First-principles data

DFT (PBEsol) predicts that orthorhombic InGaNAs [#31] has a cell volume per atom of 18.6 A^3/atom.

HSE06 hybrid DFT predicts that tetragonal K₂OsO₂Cl₄ [#139] has a cell volume per atom of 25.0 A^3/atom. As measured, K2OsO2Cl4 (I4/mmm) has a volume of 23.76 Å³/atom (diffraction).

r2SCAN meta-GGA gives cubic Ni₂Al₃In [#224] a cell volume per atom of 16.1 A^3/atom.

r2SCAN-L gives monoclinic MgCd₂SeTe₂ [#8] a calculated smallest valence-to-conduction band gap at the same k-point of 1.405 eV.